Computed values

According to HISS, rhombohedral Mo2WB6 (R-3m) has a volume per atom of 8.6 A^3/atom.
At the DFT-r2SCAN level, cubic indium tantalate (F-43m) shows a volume per atom of 29.4 A^3/atom. In the lab, InTaO4 (P2/c) shows a volume of 11.98 Å³/atom (diffraction).
According to PET-OMat-S (machine-learned potential), Cu2ZnSiS4 (Pc) (+2% uniaxial strain along [100]) has a volume per atom of 18.6 A^3/atom. When unstrained Cu2ZnSiS4 (Pmn21) is measured, the volume is 18.26 Å³/atom (296 K, diffraction).
According to DFT-PBEsol, tetragonal PdRh2Zn (I-4m2) has a volume per atom of 13.6 A^3/atom.
At the MACE-MPA-0+D3(BJ) (machine-learned potential) level, rhombohedral Zn5S2SeTe2 (R3m) (uniaxially strained by +0.5% along [1-100]) shows a volume per atom of 23.6 A^3/atom.
According to DFT-r2SCAN, half-Heusler TiIrAs (biaxially strained by -1% in the (001) plane) has a volume per atom of 17.0 A^3/atom.
At the HSE12 level, rhombohedral Nb2AlC (R3m) shows a volume per atom of 14.3 A^3/atom.
According to DFT (LDA), tetragonal V2Sn (I4/mmm) has a volume per atom of 15.1 A^3/atom.
According to PET-OMat-S (machine-learned potential), orthorhombic Ag2SnTe3 (Imm2) has a volume per atom of 34.5 A^3/atom.
According to DFT-r2SCAN, triclinic La3AuS6 (P-1) (biaxially strained by -3.6% in the (001) plane) has a volume per atom of 25.4 A^3/atom.
At the DFT-PBEsol level, monoclinic MgIn2S2Te2 (C2) shows a volume per atom of 29.8 A^3/atom.
At the DFT-PBEsol level, trigonal magnesium hexafluorostannate (P312) shows a volume per atom of 12.7 A^3/atom.
According to HSE06+D3, orthorhombic bromine monochloride (Cmcm) (biaxially strained by +0.5% in the (100) plane) has a volume per atom of 33.0 A^3/atom.
According to DFT-r2SCAN, orthorhombic NbRuIrCo (Pmmm) (under 4.5 GPa pressure) has a volume per atom of 13.6 A^3/atom.
At the r2SCAN+D3(BJ)-ATM+SOC level, rhombohedral W4Ti3 (R3m) shows a volume per atom of 15.9 A^3/atom.
At the DFT-r2SCAN level, WNbRuNi (Pmmm) shows a volume per atom of 14.3 A^3/atom.